Mo7Nb [Im-3m] was studied in MACE-MPA-0 (machine-learned potential) (remark: without LO-TO splitting), where its top optical phonon equals 252 cm-1. Within GFN1-xTB (tight binding), Al3P2As [Imm2] ((001) plane strained biaxially by +0.8%) is found to have a volume of 21.6 Å³/atom. CSi3 [P3m1] was studied in SCAN, where its density of states within about 0.2 eV of the Fermi level equals 0.185 states/eV per atom and its mean Fermi velocity equals 5.070 10⁵ m/s. Within HSE06@PBE, ZrO2 [P4_2/nmc] ((110) plane strained biaxially by +0.75%) is found to have a theoretical band gap of 6.05 eV. Experimentally, unstrained ZrO2 (tetragonal, P42/nmc) has a band gap of 5.8 eV. A 2D form of Bi3Tl2Pt4Br3 was studied in RPBE (remark: doubtful), where its electron affinity equals 3.48 eV. Pt2Pd [P-3m1] was studied in r²SCAN (remark: without LO-TO splitting), where its top optical phonon equals 191 cm-1. Li2SiO3 [Cmc2_1] was studied in r²SCAN, where its volume equals 9.8 Å³/atom. Experimentally, it has a volume of 9.84 Å³/atom (diffraction). Ga2In2PAs3 [Pm] ((001) plane strained biaxially by -3.6%) was studied in GGA-PBEsol, where its lattice constant a equals 5.589 Å, its lattice constant b equals 3.955 Å, its lattice constant c equals 8.480 Å, its density equals 5.535 g/cm³, its mean distance to the nearest neighbour equals 2.430 Å and its shortest distance from P to its first shell of neighbours equals 2.351 Å. Within MACE-MPA-0 (machine-learned potential), ordered Sn0.5Ge0.25Si0.25 [P-4m2] ((001) plane strained biaxially by -0.5%) is found to have an energy relative to the unstrained cell of 0.326 meV/atom and a mean in-plane stress, positive in tension of -0.372 GPa. Within GGA-PBE, CoFeK2Se4 [C2] is found to have a density of states within about 0.2 eV of the Fermi level of 0.487 states/eV per atom, a spin polarisation near the Fermi level of 82.23 % and a largest spin moment on one atom of 2.754 μB. Within GGA-PBE, ordered ZnS0.5Se0.5 [P-4m2] is found to have a lowest optical phonon at the zone centre (negative if imaginary) of 78.44 cm⁻¹. Within GGA-PBEsol, CoNb [Pm-3m] (+0.5% axial strain in the [111] direction) is found to have a theoretical band gap of 0.00 eV. Within r²SCAN, MoNb5C3As3 [P3m1] is found to have a density of 8.031 g/cm³, a mean distance to the nearest neighbour of 2.334 Å, a lattice constant a of 3.203 Å, a lattice constant c of 19.12 Å and a mean distance from the As site to its 6 nearest neighbours of 2.685 Å. LaHf3Bi5 [P-62m] (at 1.5 GPa) was studied in GGA-PBE, where its change in volume equals -3.722 %. zinc-blende HgSe [F-43m] (at 1 GPa) was studied in GGA-PBEsol (remark: without LO-TO splitting), where its top optical phonon equals 130 cm-1. When HgSe (F-43m) at ambient pressure is measured, the highest zone-centre phonon is 133 cm⁻¹ (90 K, Raman scattering). Within GGA-PBE, ZrTiO4 [Pmn21] (-1% biaxial strain in the (001) plane) is found to have a volume of 11.8 Å³/atom. Within r²SCAN, CsMnNiF5 [C2/c] is found to have a net moment of 0.00 μB/atom. Within GGA-PBE, WTa3O8 [Pmmm] is found to have a density of states within about 0.4 eV of the Fermi level of 0.437 states/eV per atom. ScBN2 [P3m1] was studied in GGA-PBEsol, where its density equals 3.492 g/cm³, its mean distance to the nearest neighbour equals 1.686 Å, its lattice constant a equals 3.043 Å, its lattice constant c equals 4.969 Å and its mean distance from the Sc site to its 4 nearest neighbours equals 2.004 Å. Within DFT-LDA, MnFeCo2 [Cmm2] is found to have a density of states within about 0.2 eV of the Fermi level of 1.610 states/eV per atom, a spin polarisation near the Fermi level of -19.71 % and a largest spin moment on one atom of 2.494 μB. MgSeO4 [Cmcm] was studied in GGA-PBE, where its density equals 3.637 g/cm³, its mean distance to the nearest neighbour equals 1.730 Å, its lattice constant a equals 5.499 Å, its lattice constant b equals 8.342 Å, its lattice constant c equals 6.658 Å and its mean distance from the Mg site to its 6 nearest neighbours equals 2.131 Å. InBAl2Sb4 [Pmm2] was studied in PET-OMAD-S (machine-learned potential), where its energy of formation equals 0.11 eV/atom. CdS [P6_3mc] was studied in r²SCAN, where its theoretical smallest direct gap equals 1.574 eV. Measurements on CdS (zincblende, F-43m) find a band gap of 2.4 eV (300 K, direct). Within GGA-PBEsol, Nb2TiCN2 [P-3m1] is found to have a lattice constant a of 3.076 Å, a lattice constant c of 7.540 Å, a density of 7.356 g/cm³ and a mean distance to the nearest neighbour of 2.154 Å.